Simulation summary

[PBE+D3(BJ)] NbSSe [P-6m2], +1.5% biaxial strain in the (0001) plane: V/N = 19.8 Å³/atom
[DFT-PBEsol] AuCo₄In₃ [P-6m2]: magnetic moment per atom = 0.85 μB per atom
[DFT-PBE] M-YTaO4 [C2/c]: V/N = 12.4 Å³/atom; vs expt.: YTaO4 (P2/c): volume = 12.25 Å³/atom (diffraction)
[GFN1-xTB (tight binding)] CuPt-ordered GaAlAs2 [R3m], -1.5% uniaxial strain along [0001]: energy relative to the unstrained structure = 1.504 meV per atom, uniaxial stress (tension positive) = -1.416 GPa
[revPBE] Al5PAs3Sb [Cm] (remark: doubtful: it includes the strain energy of another functional's geometry): ΔHf = -0.43 eV/atom
[DFT-PBE] N₂TaV [P-6m2] (remark: doubtful): N(E) within ~0.2 eV of EF = 0.088 states/eV per atom
[PBE+D3(BJ)] Bi₂S₃, isolated sheet, on the lattice of Bi2Se3: IP = 6.48 eV
[DFT-HSE06] MoSTe, isolated sheet (remark: doubtful): E_vac − E_CBM = 5.16 eV
[DFT-PBEsol] γ′-Co₃Ti: V/N = 11.2 Å³/atom; vs expt.: volume = 11.38 Å³/atom (diffraction)
[DFT-PBE] LiAgO [P-42m]: ΔHf = -0.88 eV/atom
[DFT (LDA)] rock-salt GaN [Fm-3m] (remark: doubtful: it includes the strain energy of another functional's geometry): ΔE relative to the WZ phase = 451.4 meV per atom
[DFT-PBEsol] zinc-blende InP, +2.4% uniaxial strain along [001], other dimensions held: energy relative to the unstrained structure = 4.247 meV per atom, uniaxial stress (tension positive) = 2.211 GPa